GFN1-xTB (tight binding) run on diamond cubic tin finished: estimated Vickers hardness (empirical correlation) = 2.672 GPa, speed of sound (longitudinal, polycrystalline) = 3.792 km/s, speed of sound (shear waves, polycrystal) = 1.758 km/s, θD^el = 181.2 K; vs observed: Debye temperature 210 K (gray, calorimetric, low-temperature limit); Sn (I41/amd): Knoop hardness 7.1 kgf/mm², or 0.0696 GPa (100 g load, mechanically polished), longitudinal speed of sound 3.32 km/s (polycrystal, 295 K), transverse speed of sound 1600 m/s (polycrystal)
PBE+D3 run on In4PN3 [P-43m] (remark: doubtful) finished: estimated Vickers hardness (empirical correlation) = 5.757 GPa, speed of sound (longitudinal, polycrystalline) = 4.958 km/s, speed of sound (shear waves, polycrystal) = 2.522 km/s, θD^el = 318.6 K